compound & space group & system & method & remark & result & lab value \\
\hline
tetragonal Mg2SiTe4 & I-42m, no. 121 & - & PET-MAD-S 1.6+D3(BJ) (machine-learned potential) & - & lowest optical phonon at the zone centre (negative if imaginary) 45.24 cm⁻¹ & - \\
T′-CuLa2O4 & - & +2% (001) biaxial strain, out-of-plane dimension fixed & PBEsol & - & density of states within about 0.2 eV of the Fermi level 0.157 states/eV per atom; energy relative to the unstrained cell 12.65 meV/atom; mean in-plane stress, positive in tension 6.921 GPa & - \\
tetragonal Zn-Sc-Zr compound Zn2Sc2Zr & I4/mmm, no. 139 & - & AM05 & - & energy of formation -0.16 eV per atom & - \\
CdZn3Se2Te2 & Pm & -1.2% biaxial strain in the (010) plane & SOGGA & - & energy relative to the unstrained cell 2.501 meV/atom; mean in-plane stress, positive in tension -1.172 GPa & - \\
LiCdGaTe3 & Cm & - & MACE-MPA-0 (machine-learned potential) & - & lowest optical phonon at the zone centre (negative if imaginary) 37.52 cm⁻¹ & - \\
tetragonal rubidium potassium technetium oxide (Rb2KTcO4) & I-4, no. 82 & - & r2SCAN & - & mean electron mass 1.75 electron masses & - \\
orthorhombic Ta-Pd compound TaPd2 & Immm, no. 71 & -2.25% strain applied along the [001] axis & rVV10 & - & density of states within about 0.2 eV of the Fermi level 0.622 states/eV per atom; mean Fermi velocity 5.011 10⁵ m/s; energy relative to the unstrained cell 6.099 meV/atom; uniaxial stress, positive in tension -5.561 GPa & - \\
rhombohedral Ir-Pt compound IrPt & R-3m, no. 166 & - & PBEsol & - & bulk modulus 340 GPa & Ir0.5Pt0.5 (fcc solid solution, Fm-3m): bulk modulus 321 GPa (300 K, synchrotron XRD in diamond anvil cell) \\
hexagonal ZrLiNO & P-6m2, no. 187 & - & PBEsol & - & elastic constant C13 63.96 GPa; elastic constant C44 95.04 GPa; Poisson's ratio (Hill average) 0.330 & - \\
tetragonal Fe2CaSiP & I4mm, no. 107 & - & MACE-MPA-0 (machine-learned potential) & - & energy of formation -0.68 eV per atom & - \\
Al2In2AsSb3 & C2 & - & LDA & - & mean electron mass 0.04 electron masses & - \\
rhombohedral In2SiS & R-3m, no. 166 & - & PBEsol & without LO-TO splitting & top optical phonon 243 cm⁻¹ & - \\
rhombohedral ordered Sn0.3Ge0.1Si0.6 & R3m, no. 160 & [0001]–[11-20] shear strain: +3.38% & r2SCAN & - & lowest optical phonon at the zone centre (negative if imaginary) 42.34 cm⁻¹ & - \\
TaMoSi & Ima2 & - & PBEsol & without LO-TO splitting & top optical phonon 454 cm⁻¹ & - \\
monoclinic vanadium molybdenum niobium sulfide (VMoNbS6) & Cm, no. 8 & +2% (001) biaxial strain, out-of-plane dimension fixed & rVV10 & - & density of states within about 0.2 eV of the Fermi level 0.511 states/eV per atom; energy relative to the unstrained cell 10.66 meV/atom; mean in-plane stress, positive in tension 4.212 GPa & - \\
hexagonal ordered Mg0.75Cd0.25B2 & P6/mmm, no. 191 & - & r2SCAN & - & density 3.791 g/cm³; mean distance to the nearest neighbour 2.025 Å; lattice constant a 6.183 Å; lattice constant c 3.597 Å; mean distance from Mg to its 12 nearest neighbours 2.530 Å; mean distance from Cd to its 12 nearest neighbours 2.543 Å & - \\
SnZrCl6 & R-3 & - & LDA & doubtful: it includes the strain energy of another functional's geometry & energy of formation -1.69 eV per atom & - \\
RuCo2Al3 & P4/mmm & - & PBEsol & - & bulk modulus 200 GPa & - \\
tetragonal SnZn2SiAs4 & I-42m, no. 121 & biaxially strained by -0.8% in the (001) plane & HSE06 & - & calculated band gap 0.78 eV & - \\
monoclinic Lu2C3N6 & C2/m, no. 12 & - & rVV10 & - & volume 12.3 Å³ per atom & Lu2C3N6 (R32): volume 15.16 Å³/atom (293 K, diffraction) \\
orthorhombic magnesium cadmium zinc oxide (MgCdZn2O4) & Cmmm, no. 65 & - & HSE06 & - & calculated smallest direct gap 2.522 eV & - \\
hexagonal cerium copper germanide (CeCuGe) & P63/mmc, no. 194 & +1.6% (0001) biaxial strain, out-of-plane dimension fixed & PBEsol & - & mean distance to the nearest neighbour 2.685 Å; shortest distance from Ce to its first shell of neighbours 3.128 Å; longest distance from Ce to its first shell of neighbours 3.128 Å & - \\
cubic Ca-Cd-La compound CaCd2La & Fm-3m, no. 225 & - & PBEsol & - & calculated band gap 0.00 eV & - \\
cubic Ca-Mg-In compound CaMgIn2 & Fm-3m, no. 225 & - & r2SCAN & - & volume 25.2 Å³ per atom & - \\